First-principles data

[DFT-PBE] FeAuSi2 (Pmn21): magnetic moment = 0.24 μB per atom
[PW91] PbFe2TiO6 (R3, rhombohedral), lattice fixed to that of PbFe2SnO6: magnetic moment = 0.00 μB per atom
[DFT-PBEsol] FeCoNi2 (R3m), at 6 GPa: magnetic moment = 1.40 μB per atom
[DFT-PBE] MnPO3, sheet (remark: not the ground state): magnetic moment = 1.00 μB per atom
[PBE+U] Bi2V2O7 (Fd-3m): magnetic moment = 0.18 μB per atom
[PBE+U] MnTa2O7 (Cm, monoclinic): magnetic moment = 0.09 μB per atom
[DFT (LDA)] B2 CoFe (Pm-3m): magnetic moment = 2.19 μB per atom [experiment: saturation moment per atom = 2.5 μB (0 K)]
[PBE+U] SrScFeO4 (P212121, orthorhombic): magnetic moment = 0.00 μB per atom
[r2SCAN+rVV10] CoZnTe2 (R3m, rhombohedral): magnetic moment = 0.57 μB per atom
[DFT (LDA)] MnCoNi2 (Pmmm, orthorhombic): magnetic moment = 0.00 μB per atom
[PBE+U] Eu2Co2In (P4/mbm): magnetic moment = 2.39 μB per atom
[DFT-PBE] double perovskite Ba2FeMoO6, P = 1.5 GPa: magnetic moment = 0.40 μB per atom [experiment: Ba2FeMoO6 (Fm-3m) at ambient pressure: saturation moment per atom = 0.39 μB (powder, 5 K, SQUID magnetometry at 5 T)]
[DFT (LDA)] L10 NiFe (P4/mmm, tetragonal): magnetic moment = 1.45 μB per atom [experiment: Fe0.5Ni0.5 (alloy, Fm-3m): saturation moment per atom = 1.56 μB (single crystal, 300 K, disordered, volume magnetization)]
[DFT-PBE] Pb2RuSnO6 (I4/m, tetragonal): magnetic moment = 0.20 μB per atom
[DFT-PBEsol] W3VS4Se4 (P-6m2, hexagonal): magnetic moment = 0.04 μB per atom
[DFT-PBE] O'3-NaNiO2 (C2/m, monoclinic): magnetic moment = 0.25 μB per atom
[DFT-PBEsol] Bi2FeAlO6 (R-3), +2% biaxial strain in the (0001) plane, other dimensions held: magnetic moment = 0.50 μB per atom
[DFT (LDA)] Mn2As (P4/nmm, tetragonal), uniaxial strain ∥ [110]: -2.4%: magnetic moment = 1.65 μB per atom
[DFT (r2SCAN)] Li5MnO4 (Aea2, orthorhombic): magnetic moment = 0.40 μB per atom
[DFT (r2SCAN)] Fe5Co2Pt2Ni (P4/mmm, tetragonal), uniaxial strain ∥ [110]: +2%: magnetic moment = 1.98 μB per atom
[PBE+U] Mn2O3 (Ia-3, cubic): magnetic moment = 1.60 μB per atom
[DFT-PBEsol] Pt5CoSi2Ge (Amm2, orthorhombic): magnetic moment = 0.02 μB per atom
[DFT-PBE] VO2 (P21/c, monoclinic), lattice fixed to that of HfO2: magnetic moment = 0.33 μB per atom
[DFT-PBE] Cs2MoNaF6 (Fm-3m), -1.2% biaxial strain in the (111) plane: magnetic moment = 0.30 μB per atom